DFT results

formula  symmetry  theory  remark  result  observed
Na₂Ti₆O₁₃  C2/m  BLYP  -  lattice constant a 15.411 Å; lattice constant b 3.764 Å; lattice constant c 9.388 Å; cell angle β 99.15 degrees  -
γ′-Ni₃Al  -  HSEsol  -  lattice constant a 3.507 Å  a = 3.566 Å (L1_2)
A15 Cr₃Ga  Pm3̄n  optB86b-vdW  -  lattice constant a 4.560 Å  a = 4.645 Å (Cr3Si type)
hcp Re  P6₃/mmc  HSE06 hybrid DFT  -  lattice constant a 2.748 Å; lattice constant c 4.444 Å  a = 2.761, c = 4.458 Å (hcp, X-ray diffraction)
InPS4  I-4  LAK  -  lattice constant a 5.763 Å; lattice constant c 9.219 Å  a = 5.6, c = 9.02 Å (structure determination)
Mg₄Nb₂O₉  P3̄c1  HSE06 hybrid DFT  -  lattice constant a 5.152 Å; lattice constant c 13.994 Å  a = 5.171 Å (Nb2Mn4O9 type)
NbI₅  P1̄  revPBE  it relaxed far from the starting structure  lattice constant a 9.562 Å; lattice constant b 10.896 Å; lattice constant c 12.349 Å; cell angle α 113.45 degrees; cell angle β 82.77 degrees; cell angle γ 120.74 degrees  a = 7.591, b = 10.322, c = 6.977 Å (X-ray diffraction, on the paper's own axes)
VMoO₅  P4/n  rev-vdW-DF2  -  lattice constant a 6.608 Å; lattice constant c 4.351 Å  a = 6.608, c = 4.265 Å (diffraction)
CsTbCdSe₃  Cmcm  r2SCAN meta-GGA  -  lattice constant a 4.285 Å; lattice constant b 16.128 Å; lattice constant c 11.176 Å  a = 4.261, b = 15.832, c = 11.11 Å (153 K, diffraction, on the paper's own axes)
LaRhO₃  Pnma  r2SCAN meta-GGA  -  lattice constant a 5.749 Å; lattice constant b 7.902 Å; lattice constant c 5.517 Å  a = 5.7, b = 7.897, c = 5.524 Å (294 K, diffraction, on the paper's own axes)
CsCeCdSe₃  Cmcm  r2SCAN0  -  lattice constant a 4.421 Å; lattice constant b 16.005 Å; lattice constant c 11.530 Å  a = 4.388, b = 15.758, c = 11.424 Å (153 K, diffraction, on the paper's own axes)
antifluorite Li₂Te  -  DFT-LDA  -  lattice constant a 6.344 Å  a = 6.517 Å (antifluorite)
AsI₃  R3̄  LAK  -  lattice constant a 7.381 Å; lattice constant c 22.569 Å  a = 7.208 Å (BiI3 type)
Bi3O4Cl  C2/c  r2SCAN+D3  -  lattice constant a 19.257 Å; lattice constant b 5.656 Å; lattice constant c 5.689 Å; cell angle β 105.88 degrees  -
NdScO₃  Pnma  GGA-PBE  -  lattice constant a 5.829 Å; lattice constant b 8.077 Å; lattice constant c 5.604 Å  a = 5.777, b = 8.005, c = 5.577 Å (diffraction, on the paper's own axes)
trirutile CoSb₂O₆  -  r2SCAN+rVV10  -  lattice constant a 4.646 Å; lattice constant c 9.318 Å  a = 4.64, c = 9.25 Å (trirutile)
vacancy-ordered double perovskite Cs₂TeBr₆  -  revTPSS  -  lattice constant a 11.179 Å  a = 10.873 Å (diffraction)
Mn5Si3-type Y₅Si₃  -  revPBE+D3  -  lattice constant a 8.349 Å; lattice constant c 6.243 Å  a = 8.42 Å
Hf₃Si₂  P4/mbm  r2SCAN+D4  -  lattice constant a 6.991 Å; lattice constant c 3.649 Å  a = 7 Å (U3Si2 type)
schafarzikite (FeSb₂O₄)  -  PBE+U  -  lattice constant a 8.816 Å; lattice constant c 6.042 Å  a = 8.609, c = 5.917 Å (tetragonal)
antifluorite K₂Te  -  r2SCAN-L  -  lattice constant a 8.128 Å  a = 8.15 Å (fluorite, X-ray diffraction)
TlGaTe₂  I4/mcm  r2SCAN+D3  -  lattice constant a 8.482 Å; lattice constant c 6.838 Å  a = 8.429, c = 6.865 Å (diffraction)
lillianite Pb₃Bi₂S₆  -  B3LYP  it relaxed far from the starting structure  lattice constant a 4.185 Å; lattice constant b 13.953 Å; lattice constant c 21.158 Å  a = 4.09, b = 13.58, c = 20.51 Å (diffraction, on the paper's own axes)
CaTaO₂N  Pmc2₁  r2SCAN meta-GGA  -  lattice constant a 7.788 Å; lattice constant b 5.559 Å; lattice constant c 5.667 Å  -
alpha-Mg₃Bi₂  -  PBE0  -  lattice constant a 4.666 Å; lattice constant c 7.369 Å  a = 4.675, c = 7.39 Å (hexagonal)
CoGa₃  P4₂/mnm  BEEF-vdW  -  lattice constant a 6.310 Å; lattice constant c 6.532 Å  a = 6.23, c = 6.431 Å
GaNb₄S₈  F4̄3m  r2SCAN meta-GGA  -  lattice constant a 10.033 Å  a = 9.985 Å (293 K, diffraction)
CoCO₃  R3̄c  rVV10  -  lattice constant a 4.699 Å; lattice constant c 14.911 Å  a = 4.662, c = 14.963 Å (calcite type)
TlBiTe₂  R3̄m  r2SCAN+D4  -  lattice constant a 4.540 Å; lattice constant c 24.177 Å  a = 4.526, c = 23.116 Å (CsCl2I type)
Fe₃Al₂Si₄  Cmcm  r2SCAN-L  -  lattice constant a 3.628 Å; lattice constant b 12.169 Å; lattice constant c 10.032 Å  a = 3.669, b = 12.385, c = 10.147 Å (293 K, diffraction, on the paper's own axes)
spinel Na₂WO₄  -  GGA-PBEsol  -  lattice constant a 9.120 Å  a = 9.13 Å (298 K, time-of-flight neutron powder diffraction)
wurtzite ZnS  P6₃mc  HSE06+D3  -  lattice constant a 3.785 Å; lattice constant c 6.206 Å  a = 3.814, c = 6.258 Å (wurtzite, metastable phase, stable above 1020 C)